{"formula": "alpha-germanium monotelluride", "case": "(11-20) biaxial strain, ε = +1.6%", "xc": "DFT-PBEsol", "E_strain [meV atom⁻¹]": 3.860, "average in-plane normal stress (+ tensile, − compressive) [GPa]": 1.436}
{"formula": "WPtPd", "sg": "Imm2, No. 44", "case": "(001) biaxial strain, ε = -3.6%", "xc": "optB88-vdW", "electronic density of states near the Fermi level (within about 0.2 eV) [states/eV per atom]": 0.532, "average band velocity magnitude at E_F [10⁵ m/s]": 5.247}
{"formula": "Nb3CN2", "sg": "Pmmn, No. 59", "xc": "DFT-PBEsol", "electronic density of states near the Fermi level (within about 0.4 eV) [states/eV per atom]": 0.453}
{"formula": "ZrTa2NbN4", "sg": "Cmmm, No. 65", "case": "under 1.5 GPa pressure", "xc": "WC", "electronic density of states near the Fermi level (within about 0.2 eV) [states/eV per atom]": 0.384}
{"formula": "Bi4SbO4Br", "sg": "C2/m, No. 12", "xc": "DFT-PBE", "⟨d⟩ from the Sb site to its 4 NNs [Å]": 3.279}
{"formula": "CaH2", "sg": "Fm-3m", "measured": "CaH2 (Pnma): volume 12.25 Å³/atom (150 K, diffraction)", "xc": "DFT-PBEsol", "volume [Å³ per atom]": 13}
{"formula": "zircon-type LuVO4", "sg": "I41/amd", "case": "+4.5% uniaxial strain along [001], other dimensions held", "xc": "DFT-PBE", "average electron effective mass [m₀]": 1.21}
{"formula": "dipalladium silicide (Pd2Si)", "sg": "Fm-3m, No. 225", "xc": "DFT-PBE", "remark": "without LO-TO splitting", "ω_max(Γ) [cm⁻¹]": 306}
{"formula": "TaNbO5", "sg": "P2/m, No. 10", "case": "[001]–[010] shear strain: +0.75%", "xc": "PET-OMat-S (machine-learned potential)", "E_strain [meV atom⁻¹]": -0.248, "shearing stress (τ) [GPa]": 0.160}
{"formula": "L12 TaRh3", "sg": "Pm-3m", "xc": "MACE-MPA-0 (machine-learned potential)", "bulk modulus B [GPa]": 283}
{"formula": "B2 AuZn", "case": "(001) biaxial strain, ε = -1%", "xc": "DFT-PBE", "remark": "without LO-TO splitting", "ω_max(Γ) [cm⁻¹]": 133}
{"formula": "orthorhombic barium titanium oxide", "case": "(010) biaxial strain, ε = +0.75%", "measured": "unstrained BaTiO3 (P4mm): electron mass 6.5 m_e", "xc": "DFT (LDA)", "average electron effective mass [m₀]": 0.70}